Simulation summary

According to r²SCAN, Nb3Fe3Si2 [R-3m, No. 166] has a bulk modulus of 191 GPa.
According to r²SCAN, Li6Zr2O7 [C2/c, No. 15] has a bulk modulus of 117 GPa.
According to r2SCAN+rVV10, VCoGa2 [Fm-3m] has a bulk modulus of 161 GPa.
At the r²SCAN level, Cs2Rb [P42/mnm, No. 136] shows a bulk modulus of 2 GPa.
At the r²SCAN level, AlB2-type TiB2 [P6/mmm] shows a bulk modulus of 261 GPa. In the lab, it shows a bulk modulus of 260 GPa (powder, high-pressure X-ray diffraction).
According to r2SCAN+rVV10, BiSe2 [C2/m, No. 12] has a bulk modulus of 32 GPa.
At the r²SCAN level, Ba4CaPt2In [I4/mcm, No. 140] shows a bulk modulus of 24 GPa.
According to r2SCAN+rVV10, TlIn2Ga2O6(AsO4) [P-1] has a bulk modulus of 98 GPa.
At the r²SCAN level, ZrCo7Ga16 [I4/mmm] shows a bulk modulus of 107 GPa.
According to r²SCAN, ThSiO [Cmcm] has a bulk modulus of 132 GPa.
At the r²SCAN level, OsPd11Au4Sn16 [P-3m1] shows a bulk modulus of 114 GPa.
According to r²SCAN, Y2Pd [Pnma, No. 62] has a bulk modulus of 64 GPa.
According to PBEsol, V2RuB2 [Pmmn, No. 59] has a bulk modulus of 293 GPa.
At the r²SCAN level, SmLuO2I2 [P4mm, No. 99] shows a bulk modulus of 27 GPa.
At the r²SCAN level, YSc2SbO7 [Cmcm] shows a bulk modulus of 185 GPa.
According to r²SCAN, CaMgSi [Pnma, No. 62] has a bulk modulus of 53 GPa.
At the r2SCAN+rVV10 level, Y4Ag2Sb [I-42d, No. 122] shows a bulk modulus of 64 GPa.
According to r2SCAN+U, LuFe2O5 [P21/c, No. 14] has a bulk modulus of 169 GPa.
According to r2SCAN+U+rVV10, Ta2MoO6 [P-31m, No. 162] has a bulk modulus of 198 GPa.
According to r2SCAN+rVV10, Cd4ZnTe5 [R3m, No. 160] has a bulk modulus of 44 GPa.
According to r2SCAN+U, LiMoO2 [Fd-3m] has a bulk modulus of 104 GPa.
At the r²SCAN level, Co6ZnGa5 [P-3m1, No. 164] shows a bulk modulus of 166 GPa.
At the r²SCAN level, Sr3P2O [R-3c, No. 167] shows a bulk modulus of 57 GPa.
According to r2SCAN+U, ZnNi9O4(OH)8F4 [P2/m, No. 10] has a bulk modulus of 99 GPa.
At the r²SCAN level, Ca2MgPd13Si2 [P4mm, No. 99] shows a bulk modulus of 134 GPa.
At the r²SCAN level, MgZn5Ti12O30 [Pm, No. 6] shows a bulk modulus of 187 GPa.
At the r2SCAN+rVV10 level, TlIn5GaO9F3 [P1, No. 1] shows a bulk modulus of 160 GPa.
According to r²SCAN, CaPtGa2 [Cmcm, No. 63] has a bulk modulus of 69 GPa.
According to r²SCAN, Ni13Ir3 [Amm2] has a bulk modulus of 234 GPa.
According to r2SCAN+rVV10, CdBe4Te5 [C2, No. 5] has a bulk modulus of 56 GPa.
At the r2SCAN+rVV10 level, Bi2In13Se21 [R-3, No. 148] shows a bulk modulus of 30 GPa.
According to r2SCAN+rVV10, Fe2C7O7S2 [Pnma, No. 62] has a bulk modulus of 11 GPa.